First-principles data

crystal; symmetry; case; expt.; method; computed smallest valence-to-conduction band gap at the same k-point [eV]
LaNbO4; I41/a, No. 88; -; LaNbO4 (monoclinic fergusonite, C2/c): band gap 4.35 eV (powder, UV-vis diffuse reflectance); HSE06@PBE; 6.242
Sb2OTe2; C2/m, No. 12; nanosheet, 2 layers; -; PBE+D3(BJ); 0.405
(010)-oriented SiGe surface; Imm2, No. 44; 3.9 Å film, hydrogen-capped; -; HSE06@PBE; 2.752
(11-20)-oriented LuYO3 surface; P3m1, No. 156; 7.2 Å film; -; HSE06@PBE; 4.517
low cristobalite (SiO2); -; (100) facet, 5.0 Å film; bulk SiO2 (P42/mnm): optical gap 8.75 eV (single crystal, 290 K, optical absorption threshold); DFT-HSE06; 7.565
Sb4S3Te3; Cm; sheet, 2 layers; -; HSE06@PBE; 0.605
Bi2Te3; R-3m, No. 166; nanosheet, 3 layers; bulk Bi2Te3 (R-3m): smallest direct gap 0.18 eV; rVV10; 0.425
(010)-oriented MgZn2SeTe2 surface; Imm2, No. 44; 8.6 Å film; -; HSE06@PBE; 2.343
(101)-oriented SrCaF4 surface; P4/mmm, No. 123; 9.7 Å film; -; PBE+D3(BJ); 6.649
(001)-oriented B1 PbS surface; -; 18.0 Å film; bulk PbS (rocksalt, Fm-3m): smallest direct gap 0.41 eV (300 K); DFT-PBEsol; 0.866
HfO2; P21212; -; HfO2 (phase not stated): smallest direct gap 5.9 eV; GLLB-SC; 6.735
beta-PbO; -; nanosheet, 2 layers; bulk PbO (P4/nmm): smallest direct gap 2.84 eV (300 K, optical absorption); r2SCAN+rVV10; 3.101
MgZn4O5; I4/mmm; -; Zn0.8Mg0.2O (alloy, Fm-3m): smallest direct gap 4.73 eV (film, abstract says band gap); DFT-r2SCAN; 3.208
(010)-oriented GeSiO4 surface; P21/c, No. 14; 8.7 Å film; -; DFT-PBE; 2.805
(100)-oriented LiAgF2 surface; Pmn21, No. 31; 9.4 Å film; -; HSE06@PBE; 3.278
(11-20)-oriented Ga2AlPAs2 surface; P3m1, No. 156; 8.0 Å film; -; HSE06@PBE; 2.205
YNbO4; P2/c; (001) surface, 5.3 Å film; YNbO4 (C2/c): optical gap 4.4 eV (at an unstated temperature, from Tauc plots of transmittance, on a single crystal); PBE0@PBE; 6.715
SnGeSe2; Pmc21, No. 26; nanosheet, 3 layers; -; DFT (LDA); 0.599
MgTiO3; C2/m, No. 12; -; MgTiO3 (geikielite, R-3): band gap 3.7 eV; DFT-PBE; 2.800
(110)-oriented cubic CdSe surface; F-43m, No. 216; 17.2 Å film; bulk CdSe (zincblende, F-43m): band gap 1.7 eV (300 K); PBE0@PBE; 2.499
TiPBr; P3m1, No. 156; nanosheet, 3 layers; -; rVV10; 0.498
(10-10)-oriented h-MgO surface; -; 12.1 Å film; bulk MgO (rock-salt, Fm-3m): band gap 7.8 eV (approximate); HSE06@PBE; 4.663
AuTlI4; P21/c; sheet, 2 layers; -; DFT (LDA); 0.283
InGaSe2; P3m1, No. 156; nanosheet, 1 layer; -; HSE06+D3(BJ); 2.526